Task: estimate the PET-OMAD-S (machine-learned potential) result for Ag (space group Fm3̄m, #225).
Answer: B_0 112 GPa
When it is measured, the bulk modulus is 104 GPa (single crystal, 300 K, ultrasonic pulse-echo).

Task: estimate the DFT-PBEsol result for Hf₂Li (space group I4/mmm, #139).
Answer: B_0 48 GPa

Q: What does PET-OMAD-S (machine-learned potential) give for Heusler ScAg₂In?
A: The B_0 is 92 GPa.

Q: What does PET-OMAD-S (machine-learned potential) give for ordered Cd₀.₅Zn₀.₅Te (space group P4̄m2, #115)?
A: The B_0 is 43 GPa.